Simulation summary

* ZrPtSi2 (space group Pmn21), -3% biaxial strain in the (001) plane: PBEsol volume 15.1 Å³ per atom
* SnS2 (space group I-42d), -1.5% biaxial strain in the (100) plane: LDA volume 24.6 Å³ per atom
* Ru4Ge3Si (space group R3): PBEsol volume 13.8 Å³ per atom
* Ta2SiGe (space group Pmm2), +1% uniaxial strain along [010]: PBEsol lowest optical phonon at the zone centre (negative if imaginary) 125.1 cm⁻¹
* Cd2Zn3Se4Te (space group Imm2), +3% biaxial strain in the (001) plane: PBE longest distance from Cd to its first shell of neighbours 2.825 Å, strain normal to the (001) plane -3.723 %
* cristobalite-type boron arsenate, +1.5% biaxial strain in the (110) plane: PBEsol lowest optical phonon at the zone centre (negative if imaginary) 192.4 cm⁻¹, mean electronic relative permittivity 3.069, long-wavelength refractive index (mean over directions) 1.752 [experimental value: unstrained BAsO4 (tetragonal, I-4): refractive index 1.68 (at 589 nm)]
* Sn2SSe (space group Amm2), on the lattice of Pb2SSe: LDA mean electron mass 0.14 electron masses
* tritin tetranitride (space group I-43d): MACE-MPA-0 (machine-learned potential) bulk modulus 111 GPa [experimental value: Sn3N4 (Fd-3m): bulk modulus 158 GPa (powder, high-pressure X-ray diffraction in argon)]
* B5N3Sb2 (space group R3m): PET-MAD-S 1.6 (machine-learned potential) energy of formation 0.32 eV per atom
* Al3PAsSb (space group Cm), +4.5% biaxial strain in the (001) plane: SevenNet-l3i5 (machine-learned potential) volume 26.1 Å³ per atom
* In3Te2S (space group P-3m1), -0.75% biaxial strain in the (0001) plane: r2SCAN strain normal to the (0001) plane 0.948 %
* NbWV2O8 (space group P2/m): PBE shortest distance from V to its first shell of neighbours 1.959 Å, longest distance from V to its first shell of neighbours 2.023 Å
* ZrTi2N3 (space group P-3m1): PBEsol volume 10.1 Å³ per atom
* wolframite-type scandium orthotantalate (space group P2/c): PET-OMat-S (machine-learned potential) volume 12.0 Å³ per atom
* PtMoSe4 (space group P2/m): rev-vdW-DF2 density of states within about 0.2 eV of the Fermi level 0.609 states/eV per atom
* Ti3AlB (space group Pm-3m), -3.6% uniaxial strain along [110], other dimensions held: revPBE density of states within about 0.2 eV of the Fermi level 0.592 states/eV per atom